Benchmark for NiTe2O5 (Pnma)

### Density
| source | value | notes |
|---|---|---|
| measured | 5.71 g/cm³ | single crystal |
| r²SCAN+U | 5.68 g/cm³ | calculated |
| r²SCANh | 5.73 g/cm³ | calculated |

### Volume
| source | value | notes |
|---|---|---|
| measured | 14.20 Å³/atom | diffraction |
| r²SCANh | 14.27 Å³/atom | calculated |
| r²SCAN+U | 14.39 Å³/atom | calculated |

### Néel temperature
| source | value | notes |
|---|---|---|
| measured | 30 K | - |
| r²SCAN+U | 18 K | calculated |